MGGAC gives WMo2S5Te (Cm, no. 8) a mh* (harmonic average over directions) of 0.844 m_e.
SG4 gives the Pt-Cu-Ag-Ga compound Pt8Cu3AgGa4 (Immm, no. 71) a DOS within ~0.4 eV of EF of 0.269 states/eV per atom.
LDA gives a neutral V_F center in mercury niobium fluoride Hg2NbF6 (P-31m, no. 162) (27-atom cell, μi = μi(pure element)) (remark: doubtful: it includes the strain energy of another functional's geometry) a defect formation energy of 3.61 eV.
HSE06 predicts that the potassium sodium vanadium oxide KNa2VO4 (I-42m, no. 121) has a theoretical min. direct gap of 5.665 eV and a mh* (harmonic average over directions) of 3.979 m_e.
HSE06 predicts that the Ru-Pt-Pd compound RuPt5Pd4 (P4/mmm, no. 123) has a theoretical energy band gap of 0.00 eV.
r2SCAN gives Au substituting for Cu (site 1 of 2) in PtCu6Zn (P-6m2) (1 in 18) a DOS within ~0.4 eV of EF of 0.328 states/eV per atom.
PBEsol predicts that a neutral S_Pb center (site 6 of 6) in Pb3S2Se (Cm, no. 8) (36-atom cell, μi = μi(pure element)) has a defect formation energy of 1.89 eV.
HSE06 gives a Ba2CoB2O6(100) slab (C2/m, no. 12) (film 8.3 angstroms in thickness) (remark: not the ground state) a VBM depth below vacuum of 4.65 eV.
r2SCAN+rVV10 gives a (100)-oriented surface of calcium nickel oxide CaNi2O5 (Pmmn, no. 59) (film 5.4 angstroms in thickness) a maximum atom-resolved spin moment of 0.735 μB.
PET-OMat-S (machine-learned potential) predicts that a (11-20)-oriented surface of millerite (nickel monosulfide) (R3m, no. 160) (film 14.1 angstroms in thickness) has a surface formation energy of 0.48 J m-2.
LDA predicts that a (100)-oriented surface of Fe-Ir-Ni compound FeIr2Ni (I-4m2, no. 119) (film 7.3 angstroms in thickness) (remark: doubtful: it includes the strain energy of another functional's geometry) has a surface formation energy of 3.54 J m-2.
r2SCAN gives a neutral Se_i center in Cd6S2Se3Te (P3m1, no. 156) (simulation box of 48 atoms) a largest host-atom relaxation distance of 1.657 Å.
PBEsol predicts that Sn substituting for In (site 1 of 5) in In5GaP4Sb2 (Pm) (1 in 10) (remark: doubtful) has a substitutional energy of 0.79 eV.
r2SCAN gives the rubidium potassium fluoride Rb4KF5 (I4/m, no. 87) an electron band mass of 0.49 m_e.
HSE12s predicts that a neutral La interstitial in La6Ge2Te3S (P-1) (36-atom cell) has a DOS within ~0.4 eV of EF of 0.370 states/eV per atom.
HSE06 predicts that a two-dimensional crystal of calcium manganese iodide Ca2MnI6 (R-3, no. 148) (layer number N = 1) has a magnetic moment per atom of 0.56 μB per atom.
SCAN+rVV10 predicts that a Sb_Ge center in In2SnGeTe4 (P2/m, no. 10) (site fraction 1/4) (remark: doubtful: it includes the strain energy of another functional's geometry) has a substitutional energy of -0.06 eV.
SevenNet-0 (machine-learned potential) predicts that the (101) surface of W2B (I4/mcm) (3.6 Å film) has a surface formation energy of 3.46 J m-2.
HSE06 predicts that a (100)-oriented surface of Ag-Al compound Ag2Al (C2/c, no. 15) (film 7.1 angstroms in thickness) has a theoretical energy band gap of 0.00 eV.
PBEsol predicts that the titanium manganese oxide TiMn2O6 (P-31m, no. 162) (remark: not the ground state) has a formation enthalpy of -2.18 eV/atom.
r2SCAN gives Cu substituting for Pt in L12 Pt3Sn (Pm-3m) (1 in 24) a length of lattice vector a of 4.018 Å, an average distance from the dopant site to its 12 nearest neighbors of 2.806 Å and a volume change per atom of -0.542 %.
rev-vdW-DF2 predicts that a (101)-oriented surface of V-Ru-Ag compound VRuAg2 (P4/nmm, no. 129) (film 8.6 angstroms in thickness) (remark: doubtful: it includes the strain energy of another functional's geometry) has a surface formation energy of 1.99 J m-2.
PBEsol predicts that the Y-Au-Bi compound Y2Au2Bi (P4/mbm, no. 127) has a theoretical energy band gap of 0.00 eV.
PBEsol+DMFT predicts that a CaCo2SiP(100) slab (I4mm, no. 107) (film 5.7 angstroms in thickness) has a largest screened d-shell local moment in the paramagnetic phase of 0.244 μB, a largest equal-time local magnetic moment of any d shell of 1.373 μB and a mass enhancement m*/m of 1.397.
SevenNet-0 (machine-learned potential) predicts that BiSbSSeTe (C2/m, no. 12) (remark: doubtful: it includes the strain energy of another functional's geometry) has an enthalpy of mixing ΔH_mix from the C2/m end members Sb2SSeTe and Bi2SSeTe of -4.112 meV atom⁻¹.
r2SCAN+rVV10 gives L12-ordered CoPt3 a DOS within ~0.4 eV of EF of 0.791 states/eV per atom, a spin polarization ratio near the Fermi energy of -18.24 % and a maximum atom-resolved spin moment of 2.273 μB. When it is measured, the ordered moment is 1.64 μB (for Co, polarized neutron diffraction).
r2SCAN gives a neutral Sc vacancy in Sc2MoGa5 (I4mm) (32-atom cell) a mean radial shift ⟨Δr⟩ of the defect's first neighbours (negative if inward) of -0.079 Å and a largest host-atom relaxation distance of 0.185 Å.
r2SCAN gives the lanthanum copper oxide LaCuO3 (R-3c, no. 167) an atomic volume of 11.5 Å3/atom. In the lab, it shows a volume of 11.54 Å³/atom (diffraction).
PBEsol predicts that the Er-Au compound ErAu4 (I4/m, no. 87) has a magnetic moment per atom of 0.52 μB per atom.
PBEsol predicts that a neutral V_Sc center in magnesium scandium zirconium oxide MgSc2ZrO (P4/mmm, no. 123) (40-atom cell, μi = μi(pure element)) has a defect formation energy of 2.04 eV.
OFR2 gives ScHf4Zn5 (P4/mmm) a DOS within ~0.2 eV of EF of 0.512 states/eV per atom.
AM05 predicts that an Ir_Co center in Hf-Co-Cu compound Hf3Co2Cu3 (P31m, no. 157) (site fraction 1/6) has a DOS within ~0.4 eV of EF of 0.742 states/eV per atom.